Q: What does r2SCAN give for ZrWN2 (Pnma)?
A: The volume is 11.1 Å³/atom.

Task: estimate the r2SCANh result for NdFeO3 (Pnma).
Answer: volume 11.8 Å³/atom
In experiments on it, the volume is 11.82 Å³/atom (293 K, diffraction).

Q: What does r2SCAN+rVV10 give for RuK2ONBr5 (Pnma)?
A: The volume is 26.4 Å³/atom.

Q: What does r2SCAN give for the bismuth vanadium oxide Bi25VO40 (C2)?
A: The volume is 16.6 Å³/atom.

Q: What does r2SCAN give for LaAu5Zn intermetallic (I-4m2)?
A: The volume is 19.6 Å³/atom.

Q: What does r2SCAN give for the platinum copper arsenide Pt6Cu5As (Immm)?
A: The volume is 13.8 Å³/atom.

Task: estimate the HSE06 result for Ca2NdNbO6 (Pc).
Answer: volume 13.4 Å³/atom

Q: What does r2SCAN+rVV10 give for Ba3Bi2O (Pbam)?
A: The volume is 35.0 Å³/atom.

Task: estimate the r2SCANh result for the magnesium indium selenide Mg3In2Se6 (R3).
Answer: volume 28.1 Å³/atom

Q: What does r2SCAN give for Al2CaSb2O7 (R32)?
A: The volume is 15.2 Å³/atom.

Task: estimate the r2SCAN+rVV10 result for NaSbP2S6 (P21).
Answer: volume 22.7 Å³/atom

Q: What does r2SCAN give for the calcium gallium nitride Ca3Ga2N4 (C2/c)?
A: The volume is 13.7 Å³/atom.

Task: estimate the r2SCAN result for TiPt8 intermetallic (I4/mmm).
Answer: volume 15.2 Å³/atom
As measured, it has a volume of 14.96 Å³/atom (diffraction).

Task: estimate the r2SCAN result for Hf6Zn6B (Fd-3m) (no spin).
Answer: volume 16.9 Å³/atom

Task: estimate the r2SCAN result for TaLiSiO5 (P21/c).
Answer: volume 11.9 Å³/atom
When TaLiSiO5 (P21/c) is measured, the volume is 11.91 Å³/atom (diffraction).

Task: estimate the r2SCAN result for Cs2LiTbCl6 (Fm-3m).
Answer: volume 29.0 Å³/atom

Q: What does r2SCAN+rVV10 give for the hafnium technetium antimonide HfTc2Sb (Fm-3m)?
A: The volume is 16.6 Å³/atom.

Q: What does r2SCAN give for NaInSb (C2/m)?
A: The volume is 31.9 Å³/atom.

Q: What does HSE06+D3 give for KNbB2O6 (Pmn21)?
A: The volume is 13.2 Å³/atom.

Task: estimate the PBEsol result for Ba3Sn5 intermetallic (Cmcm).
Answer: volume 33.6 Å³/atom
In experiments on Ba3Sn5 (Cmcm), the volume is 34.51 Å³/atom (diffraction).

Task: estimate the PBEsol result for the palladium gallium aluminum antimonide PdGa7Al8Sb16 (P1).
Answer: volume 28.7 Å³/atom

Q: What does r2SCAN+rVV10 give for K5Br4Cl (I4/m)?
A: The volume is 34.0 Å³/atom.

Task: estimate the r2SCAN result for Ni5GaAl2 intermetallic (I4/mmm).
Answer: volume 11.4 Å³/atom

Q: What does r2SCAN give for the tantalum vanadium iodide TaVI6 (R3)?
A: The volume is 39.1 Å³/atom.